Computed values

Compound & Symmetry & Theory & Remark & Result & expt. \\
\hline
Rb2NiPdF6 & P4/mmm & r2SCAN+U & - & largest local moment 1.75 μB; magnetic polarization J 0.00 T & - \\
Ba4Mn2Nb2O11 & I4/mmm, tetragonal & PBEsol & - & largest local moment 3.66 μB; magnetic polarization J 0.00 T; FM stabilisation energy against the most favourable competing order -43 meV per magnetic atom & - \\
europium(II) tetraborate (EuB4O7) & Pmn2_1, orthorhombic & r2SCAN & the magnetic order is undecided & largest local moment 6.79 μB; magnetic polarization J 0.81 T; FM stabilisation energy against the most favourable competing order 0.0 meV per magnetic atom & - \\
CsFeTiO4 & Pmma, orthorhombic & r2SCAN+U & - & largest local moment 3.65 μB; magnetic polarization J 0.00 T; FM stabilisation energy against the most favourable competing order -256 meV per magnetic atom & - \\
AgNiF3 & R-3c, rhombohedral & r2SCAN & - & largest local moment 1.69 μB; magnetic polarization J 0.00 T; FM stabilisation energy against the most favourable competing order -85 meV per magnetic atom & - \\
LaRhAsO & P4/nmm, tetragonal & r2SCAN & the magnetic order is undecided & largest local moment 0.27 μB; magnetic polarization J 0.00 T; abs(P(EF)) 0.0 %; FM stabilisation energy against the most favourable competing order -5 meV per magnetic atom & - \\
EuPt2Al2 & P4/nmm, tetragonal & r2SCAN & - & largest local moment 6.76 μB; FM stabilisation energy against the most favourable competing order -9 meV per magnetic atom & - \\
Cs2CuBeF6 & P2_1/m, monoclinic & r2SCAN & - & largest local moment 0.74 μB; magnetic polarization J 0.00 T; FM stabilisation energy against the most favourable competing order -2 meV per magnetic atom & - \\
CrVAsBr2 & P-3m1, trigonal & r2SCAN+rVV10 & - & largest local moment 2.91 μB; magnetic polarization J 0.00 T & - \\
MnS2 & Pa-3 & PBE & - & largest local moment 1.05 μB; magnetic polarization J 0.28 T; abs(P(EF)) 86 %; FM stabilisation energy against the most favourable competing order 7 meV per magnetic atom & MnS2 (pyrite, Pa-3): ordered moment 5 μB (for Mn) \\
Sr2CoO2Br2 & I4/mmm, tetragonal & r2SCAN & - & largest local moment 2.40 μB; magnetic polarization J 0.00 T; FM stabilisation energy against the most favourable competing order -117 meV per magnetic atom & - \\
Mn2IrAu2 & I4/mmm, tetragonal & r2SCAN & - & largest local moment 3.89 μB; magnetic polarization J 0.00 T; abs(P(EF)) 0.0 %; FM stabilisation energy against the most favourable competing order -144 meV per magnetic atom & - \\
KVF4 & Pnma & r2SCAN+U & - & largest local moment 1.50 μB; magnetic polarization J 0.00 T; FM stabilisation energy against the most favourable competing order -2 meV per magnetic atom & - \\
vanadium tetrachloride (VCl4) & P2_1/c, monoclinic & r2SCAN+U & the magnetic order is undecided & largest local moment 0.89 μB; magnetic polarization J 0.07 T; FM stabilisation energy against the most favourable competing order 0.0 meV per magnetic atom & - \\
K3CeF6 & Fm-3m, cubic & r2SCAN+U & the magnetic order is undecided & largest local moment 0.93 μB; magnetic polarization J 0.05 T; FM stabilisation energy against the most favourable competing order 0.0 meV per magnetic atom & - \\
LaMnFeS4 & P4/nbm, tetragonal & r2SCAN & - & largest local moment 3.91 μB; magnetic polarization J 0.00 T; FM stabilisation energy against the most favourable competing order -331 meV per magnetic atom & - \\
NaVH4 & P-6, hexagonal & r2SCAN & - & largest local moment 1.75 μB; magnetic polarization J 0.00 T; FM stabilisation energy against the most favourable competing order -193 meV per magnetic atom & - \\
Mg2Ni3AlO8 & R3m & r2SCAN & - & largest local moment 0.83 μB; magnetic polarization J 0.26 T; FM stabilisation energy against the most favourable competing order 4.5 meV per magnetic atom & - \\
iron(II,III) sulfide (Fe3S4) & C2/m, monoclinic & r2SCAN & - & largest local moment 3.38 μB; magnetic polarization J 0.00 T; abs(P(EF)) 27 %; FM stabilisation energy against the most favourable competing order -313 meV per magnetic atom & Fe3S4 (Fd-3m): ordered moment 3 μB (for Fe, 10 K, neutron powder diffraction), saturation moment per atom 0.5343 μB (powder, 5 K, magnetometry) \\
Li2MnAgP2 & P4/nmm, tetragonal & r2SCAN & - & largest local moment 3.86 μB; magnetic polarization J 0.00 T; abs(P(EF)) 0.0 %; FM stabilisation energy against the most favourable competing order -451 meV per magnetic atom & - \\
Ca2FeO4 & Cmce, orthorhombic & r2SCAN & the magnetic order is undecided & largest local moment 3.03 μB; magnetic polarization J 0.53 T; abs(P(EF)) 32 %; FM stabilisation energy against the most favourable competing order 1 meV per magnetic atom & - \\
Ni2F5 & C2/c, monoclinic & r2SCAN+U & - & largest local moment 2.21 μB; magnetic polarization J 0.73 T & - \\
Mn3GeTe2 & R-3m, rhombohedral & r2SCAN & - & largest local moment 4.33 μB; magnetic polarization J 0.28 T; abs(P(EF)) 44 %; FM stabilisation energy against the most favourable competing order -11 meV per magnetic atom & - \\
Mn3PtC & Pm-3m, cubic & r2SCAN & - & largest local moment 3.27 μB; magnetic polarization J 0.00 T; abs(P(EF)) 0.0 %; FM stabilisation energy against the most favourable competing order -159.9 meV per magnetic atom & - \\
Ba2Mn2NiSb4 & P4mm, tetragonal & PBE & - & largest local moment 3.78 μB; magnetic polarization J 0.00 T; abs(P(EF)) 0.0 %; FM stabilisation energy against the most favourable competing order -261 meV per magnetic atom & - \\
KCoO3 & P63/mmc & r2SCAN & - & largest local moment 1.13 μB; magnetic polarization J 0.35 T; abs(P(EF)) 100 %; FM stabilisation energy against the most favourable competing order 4 meV per magnetic atom & - \\
Fe2GaAl3 & P4mm & r2SCAN & - & largest local moment 1.32 μB; magnetic polarization J 0.00 T; abs(P(EF)) 0.0 %; FM stabilisation energy against the most favourable competing order -74 meV per magnetic atom & - \\
Mn3O2F2 & P-4m2, tetragonal & r2SCAN+U & - & largest local moment 4.05 μB; magnetic polarization J 0.00 T; FM stabilisation energy against the most favourable competing order -120.7 meV per magnetic atom & - \\
Sr2MnGaO5 & Cmc2_1, orthorhombic & r2SCAN & - & largest local moment 3.09 μB; magnetic polarization J 0.40 T; FM stabilisation energy against the most favourable competing order 3 meV per magnetic atom & Sr2MnGaO5 (Ima2): ordered moment 3.16 μB (for Mn, neutron powder diffraction) \\
Ca3V2N5 & I4/mmm & r2SCAN & - & largest local moment 0.26 μB; magnetic polarization J 0.00 T; abs(P(EF)) 0.0 %; FM stabilisation energy against the most favourable competing order -18 meV per magnetic atom & - \\
SrLaFeO4 & I4mm, tetragonal & r2SCAN+U+rVV10 & - & largest local moment 3.85 μB; magnetic polarization J 0.00 T; FM stabilisation energy against the most favourable competing order -234 meV per magnetic atom & SrLaFeO4 (K2NiF4 type, I4/mmm): ordered moment 4.96 μB (single crystal, for Fe) \\
UNi3Al2 & P6/mmm & r2SCAN & - & largest local moment 2.33 μB; magnetic polarization J 0.00 T; abs(P(EF)) 0.0 %; FM stabilisation energy against the most favourable competing order -20 meV per magnetic atom & - \\